First-principles data

| Crystal | Symmetry | System | Method | r2SCAN BTE lattice thermal conductivity at 300 K, averaged over x, y and z [W m⁻¹ K⁻¹] | Minimum principal component of κ_ph(300 K) from the BTE at the r²SCAN level [W m⁻¹ K⁻¹] | Ratio of maximum to minimum directional lattice thermal conductivity at 300 K from the Boltzmann transport equation with the r2SCAN functional | Mean ratio of phonon line width to phonon frequency at 300 K (DFT-BTE, r2SCAN) [%] | off-diagonal share of the lattice thermal conductivity at 300 K from r2SCAN Boltzmann transport [%] | lab value |
|---|---|---|---|---|---|---|---|---|---|
| calcite-type ScBO3 | R-3c | temperature: 300 | Boltzmann equation in r²SCAN | 17.94 | 17.13 | 1.07 | 1.10 | 2.00 | thermal conductivity 23 W/(m K) (along c, 300 K, absolute steady-state longitudinal heat flow) |